Task: estimate the GFN1-xTB (tight binding) result for Y₃Si₆N₁₁ (space group P4bm) (at 3 gigapascals).
Answer: mean atomic volume 12.4 Å³/atom

Q: What does GGA-PBEsol give for GaAlNAs (space group P3m1) ((0001) biaxial strain, ε = +1%)?
A: The mean atomic volume is 16.7 Å³/atom.

Q: What does PET-OMAD-S (machine-learned potential) give for silver aluminum antimonide (Ag₆AlSb) (space group Pmm2) (+1% uniaxial deformation along [010])?
A: The mean atomic volume is 17.5 Å³/atom.

Task: estimate the r²SCAN result for LaSnRuTiO₆ (space group F4̄3m).
Answer: mean atomic volume 12.2 Å³/atom

Task: estimate the r²SCAN result for CrB-type YbSi (space group Cmcm) (remark: doubtful).
Answer: mean atomic volume 21.8 Å³/atom

Task: estimate the BLYP result for zirconium ruthenium silicide (ZrRu₆Si₆) (space group P6/mmm).
Answer: mean atomic volume 15.4 Å³/atom

Task: estimate the PET-OMAD-S (machine-learned potential) result for pyrite-type RuS₂ (space group Pa3̄) (-1.5% uniaxial deformation along [111]).
Answer: mean atomic volume 14.4 Å³/atom
In experiments on unstrained RuS2 (Pa-3), the volume is 14.72 Å³/atom (diffraction).

Task: estimate the GGA-PBEsol result for L12 TiPt₃ (space group Pm3̄m).
Answer: mean atomic volume 14.8 Å³/atom
When it is measured, the volume is 14.80 Å³/atom (diffraction).

Task: estimate the GGA-PBEsol result for Pb₃Zn₂S₃Se₂ (space group R3m).
Answer: mean atomic volume 28.6 Å³/atom

Q: What does GGA-PBEsol give for copper selenide (Cu₂Se) (space group Pn3̄m)?
A: The mean atomic volume is 23.3 Å³/atom.
In the lab, Cu2Se (F-43m) shows a volume of 16.60 Å³/atom (diffraction).

Q: What does PET-OMat-S (machine-learned potential) give for Ni₂PAsS₂ (space group P2₁) ((001) biaxial strain, ε = +2%)?
A: The mean atomic volume is 15.3 Å³/atom.

Q: What does GGA-PBEsol give for hexagonal Li₃P (space group P6₃/mmc) ((112̄0) biaxial strain, ε = +0.5%)?
A: The mean atomic volume is 14.6 Å³/atom.
As measured, unstrained Li3P (P63/mmc) has a volume of 14.63 Å³/atom (167 K, diffraction).